| compound | space group | case | method | remark | result | experimental value |
|---|---|---|---|---|---|---|
| LaAgSbF | P4/nmm | - | DFT (PBEsol) | - | volume 20.5 A^3/atom | - |
| C6H6BrN | P2_1/m | pressure: 3 GPa | r2SCAN+D3(BJ) | - | maximum distance from N to its first-shell neighbors 1.334 Å; relative change in volume ΔV/V0 -15.04 % | - |
| CaRuPb2O6 | R-3 | +1.5% strain applied along the [1-100] axis | DFT (PBEsol) | - | calculated energy gap 0.00 eV | - |
| Au7Ag2In2 | C2/m | - | MACE-MPA-0 (machine-learned potential) | - | volume 20.0 A^3/atom | - |
| Ta2MoO6 | P-31m | - | HSE03 | - | near-Fermi-level density of states (DOS, window half-width ≈ 0.2 eV) 0.248 states/eV per atom; spin polarization near the Fermi level 69.50 %; largest single-site spin moment (m_max) 2.193 Bohr magnetons | - |
| MgBe2Zn2S5 | R3m | - | DFT (PBEsol) | - | volume 17.8 A^3/atom | - |
| SnIBr2 | C2/m | - | HSE06+D3 | - | calculated energy gap 2.90 eV | - |
| ReCoGe | P-62m | - | PET-OMat-S (machine-learned potential) | - | polycrystalline shear modulus in the Voigt-Reuss-Hill approximation 98.40 GPa; Hill-averaged Young's modulus 258.3 GPa; second-order elastic constant C11 370.1 GPa; second-order elastic constant C12 145.7 GPa; second-order elastic constant C13 173.5 GPa; second-order elastic constant C33 342.8 GPa | - |
| LaAu4Sn3 | P4/mmm | - | hybrid DFT (HSE06) | without LO-TO splitting | highest-frequency Γ mode without LO–TO splitting 198 cm^-1 | - |
| N3Cl | Cmc2_1 | - | r2SCAN+D3(BJ) | doubtful | hole eff. mass (directional harmonic avg.) 7.057 mₑ | - |
| BaPdSn2 | Cmcm | - | DFT (PBEsol) | - | frequency of the lowest Γ-point optical mode (negative values denote imaginary frequencies) 43.20 cm^-1 | - |
| Mg2Zn3S5 | Imm2 | +1% uniaxial strain along [010] | MVS | - | hole eff. mass (directional harmonic avg.) 0.595 mₑ | - |
| Ag9Cu | P4/m | under biaxial strain of +3% in the (100) plane, other dimensions fixed | DFT (PBEsol) | - | near-Fermi-level density of states (DOS, window half-width ≈ 0.2 eV) 0.274 states/eV per atom; E_strain 20.53 meV/atom; mean biaxial stress (tension positive) 6.412 GPa | - |
| Ti2CoAl3 | Cmmm | - | SOGGA11 | - | calculated energy gap 0.00 eV | - |
| Ba4SrPbN2Bi2 | Cmmm | - | hybrid DFT (HSE06) | - | volume 31.8 A^3/atom | - |
| Mn5Co3Ni6 | Cm | - | PET-OMat-S (machine-learned potential) | - | E_f 0.02 eV atom⁻¹ | - |
| C5H10N2O5 | C2/c | pressure: 1.5 GPa | DD-r2SCANH | - | calculated energy gap 8.78 eV | - |
| WNbS4 | P-6m2 | - | rev-vdW-DF2 | - | E_f -1.08 eV atom⁻¹ | - |
| C6N6O3 | P2_1 | pressure: 4 GPa | rVV10 | doubtful | hole eff. mass (directional harmonic avg.) 3.338 mₑ | - |
| ordered In0.8Al0.2P0.8Sb0.2 | Imm2 | - | DFT (LDA) | - | volume 25.6 A^3/atom | - |
| FeCo9Pd2 | P3m1 | same cell size and shape as FeCo9Ni2 | hybrid DFT (HSE06) | doubtful: the cell isn't fully relaxed | near-Fermi-level density of states (DOS, window half-width ≈ 0.4 eV) 0.392 states/eV per atom; spin polarization near the Fermi level -43.89 %; largest single-site spin moment (m_max) 3.162 Bohr magnetons | - |
| Sn4CdTe5 | I4 | - | PET-OMAD-S (machine-learned potential) | without LO-TO splitting | highest-frequency Γ mode without LO–TO splitting 111 cm^-1 | - |
| LaMnSiN | P4/nmm | ferromagnetic configuration | DFT (LDA) | - | near-Fermi-level density of states (DOS, window half-width ≈ 0.4 eV) 0.508 states/eV per atom; spin polarization near the Fermi level 26.92 %; largest single-site spin moment (m_max) 1.297 Bohr magnetons | - |
| TaPt2Ni | I-4m2 | - | MACE-MPA-0 (machine-learned potential) | - | elastic-constant Debye temperature TD 328.7 K | - |
| Ag2PbSSe2 | Cmc21 | on the lattice of Ag2SnSSe2 | DFT (r2SCAN) | - | calculated energy gap 0.00 eV | - |
| AgNCO | P2_1/m | - | r2SCAN+D3(BJ) | - | a 3.614 Å; lattice parameter b 5.842 Å; cell parameter along the c axis 5.765 Å; calculated density 4.304 g/cc; nearest-neighbor distance averaged over all atoms 1.437 Å | a = 5.474, b = 6.378, c = 3.417 Å (neutron powder diffraction, on the paper's own axes), density 4 g/cm³ (293 K) |
| LaScPd2InGa | Cm | - | r2SCAN-L | doubtful: it includes the strain energy of another functional's geometry | E − E(P2/m ordering) 6.237 meV/atom | - |
| OsS2Br12 | C2/m | - | hybrid DFT (HSE06) | - | calculated energy gap 1.29 eV | - |
| Ti3Co2NiSi3 | Cm | under biaxial strain of +1.5% in the (001) plane, other dimensions fixed | DFT (r2SCAN) | - | near-Fermi-level density of states (DOS, window half-width ≈ 0.2 eV) 0.610 states/eV per atom; E_strain 6.470 meV/atom; mean biaxial stress (tension positive) 4.939 GPa | - |
| ordered Mg0.5Zn0.5S | Pmc2_1 | -1.2% strain applied along the [010] axis | DFT (r2SCAN) | - | hole eff. mass (directional harmonic avg.) 0.732 mₑ; E_strain 0.659 meV/atom; longitudinal stress in uniaxial tension (+) or compression (−) -0.841 GPa | - |
| PdLi4 | Immm | - | r2SCAN+SOC | doubtful: it includes the strain energy of another functional's geometry | E_f -0.20 eV atom⁻¹ | - |
| CrO2 | R3m | - | PBEsol+DMFT | - | maximum PM-phase persistent d-shell moment 0.043 Bohr magnetons; largest instantaneous d-shell moment m_inst 1.757 Bohr magnetons | - |